DFT results

Formula & Symmetry & System & Method & Remark & Result & experiment \\
\hline
Pt2Ni & P-3m1 & - & hybrid DFT (HSE06) & - & D(E) averaged from about 0.2 eV below to about 0.2 eV above EF 0.343 states/eV per atom; spin polarization around the Fermi energy -23.16 %; highest spin moment of any atom 1.408 μB & - \\
Li2AlGaTe4 & Pc & - & PET-OMat-S (machine-learned potential) & without LO-TO splitting & highest phonon wavenumber at q = 0 (without LO–TO splitting) 327 cm⁻¹ & - \\
Al8As3Sb5 & R3m & R3m order with 38% unlike pairs & hybrid DFT (HSE06) & - & ρ 4.055 g/cm3; mean nearest-neighbor separation 2.551 Å; lattice constant a 4.233 Å; c-axis lattice parameter 83.06 Å & - \\
Mg5ZnS4Te2 & P3m1 & - & PET-MAD-S 1.6+D3(BJ) (machine-learned potential) & without LO-TO splitting & highest phonon wavenumber at q = 0 (without LO–TO splitting) 405 cm⁻¹ & - \\
niobium tetrafluoride & I4/mmm & (001) plane strained biaxially by +3%, remaining dimensions unchanged & DFT (LDA) & - & D(E) averaged from about 0.2 eV below to about 0.2 eV above EF 0.589 states/eV per atom; strain energy Es 24.16 meV per atom; mean in-plane normal stress in the tension-positive convention 9.958 GPa & - \\
Fe2Ga & P-3m1 & - & DFT (r2SCAN) & - & isotropic aggregate VP 5.568 km/s; speed of sound (shear waves, polycrystal) 2.928 km/s; θD from elastic constants 421.3 K & - \\
TaNb3B4 & Pm-3m & +1.6% uniaxial deformation along [110] & DFT (PBEsol) & - & V/N 12.0 A^3/atom & - \\
Ba2Ag3Se2P2 & I4/mmm & - & vdW-DF3-opt2 & doubtful: it includes the strain energy of another functional's geometry & formation energy from the elements -0.58 eV atom⁻¹ & - \\
HgSnBi2 & Fm-3m & at 3 GPa & DFT (PBEsol) & - & calculated band gap 0.00 eV & - \\
tin telluride & Pnma & +3.6% [010]/[001] shear strain & hybrid DFT (HSE06) & - & calculated minimum direct energy gap 0.959 eV & unstrained SnTe (Fm-3m): band gap 0.2 eV \\
MgRhCo2C & P4/mmm & +2.25% (001) biaxial strain & PBEsol+DMFT & - & largest long-lived d-shell local moment in the paramagnetic state 0.531 μB; largest equal-time local magnetic moment of any d shell 1.481 μB; effective mass enhancement 2.261 & - \\
Mn3WO6 & R-3 & - & hybrid DFT (HSE06) & not the ground state & magnetic moment per atom 1.50 μB/atom & - \\
Hf6Ga2Ge & P4/mmm & - & DFT (PBEsol) & doubtful: two programs disagree under PBEsol & extinction coefficient at 589 nm 3.351 & - \\
monoclinic niobium ditelluride & - & uniaxial [010] strain of +2.25%, laterally clamped & TASK & - & D(E) averaged from about 0.2 eV below to about 0.2 eV above EF 0.397 states/eV per atom & - \\
Cr2BiTe6 & P-31m & collinear AFM, moments changing sign from one (0001) plane to the next & PBEsol+SOC & - & D(E) averaged from about 0.4 eV below to about 0.4 eV above EF 0.432 states/eV per atom; highest spin moment of any atom 2.820 μB; highest atom-resolved orbital moment mL in absolute value 0.033 μB; E − E(FM start) -39.24 meV per Cr atom & - \\
MgIrSn2 & Cmcm & - & HSEsol & - & D(E) averaged from about 0.2 eV below to about 0.2 eV above EF 0.225 states/eV per atom & - \\
Li7Mn5O12 & P2/m & -1% (100) biaxial strain & OFR2 & - & calculated band gap 0.00 eV & - \\
V5Se2 & I4/mmm & +4.5% shear strain between [100] and [001] & vdW-DF & - & D(E) averaged from about 0.2 eV below to about 0.2 eV above EF 0.894 states/eV per atom & - \\
CClF3 & Cmc21 & at 3 GPa & DFT (LDA) & - & calculated band gap 6.53 eV & - \\
ZnBr3 & C2 & - & PET-OMat-S (machine-learned potential) & - & formation energy from the elements -0.84 eV atom⁻¹ & - \\
BaCrSe3 & Pm-3m & - & DFT (PBEsol) & not the ground state & formation energy from the elements -0.93 eV atom⁻¹ & - \\
germanium monoxide & - & two-dimensional structure & DFT (PBEsol) & - & mean nearest-neighbor separation 2.071 Å; separation of the outermost nuclei along the surface normal 2.113 Å; lattice constant a 3.564 Å; mean distance between the germanium site and the 4 closest atoms 2.071 Å & - \\
ScPd2Cd & Fm-3m & - & SevenNet-l3i5 (machine-learned potential) & - & formation energy from the elements -0.73 eV atom⁻¹ & - \\
LaCu2Ga2 & P4/nmm & lattice parameters set to LaRh2Ga2 values & hybrid DFT (HSE06) & - & D(E) averaged from about 0.2 eV below to about 0.2 eV above EF 0.511 states/eV per atom & - \\
C4H12Br4FeAs & F-43m & - & DD-RSH-CAM & - & calculated band gap 5.95 eV & - \\
C18H16N2O4 & P-1 & (100) plane strained biaxially by -3%, remaining dimensions unchanged & r2SCAN+D3(BJ) & - & strain energy Es 2.281 meV per atom; mean in-plane normal stress in the tension-positive convention -1.492 GPa & - \\
Cd6Se5Te & C2/m & under 2 GPa & DFT (r2SCAN) & - & V/N 23.3 A^3/atom & - \\
La2Pd4GaAl3 & P-4m2 & - & DFT (PBEsol) & - & elastic tensor component C11 155.8 GPa; elastic tensor component C12 64.60 GPa; elastic tensor component C13 96.22 GPa; elastic tensor component C33 141.1 GPa; elastic tensor component C44 20.92 GPa & - \\
Mg4Hf4Cu3AgAu4 & P-43m & - & hybrid DFT (HSE06) & - & calculated band gap 0.00 eV & - \\
In3GaSe3S & Cm & -2% (100) biaxial strain & DFT (LDA) & - & hole effective mass mh* harmonically averaged over directions 0.275 m_e & - \\
Ti3MoSi4 & Pm & - & DFT (PBEsol) & - & V/N 14.3 A^3/atom & - \\
cesium manganese bromide & P63/mmc & -2% (0001) biaxial strain & DFT (PBEsol) & not the ground state & lattice constant a 7.393 Å; c-axis lattice parameter 6.440 Å; ρ 4.657 g/cm3; mean nearest-neighbor separation 2.858 Å; shortest Mn–neighbor distance in the first coordination shell 2.648 Å; first-shell Mn bond distance (max.) 2.648 Å & unstrained CsMnBr3 (CsNiCl3 type, P63/mmc): density 4.34 g/cm³ (X-ray density); unstrained CsMnBr3 (P63/mmc): a = 7.618, c = 6.519 Å (diffraction) \\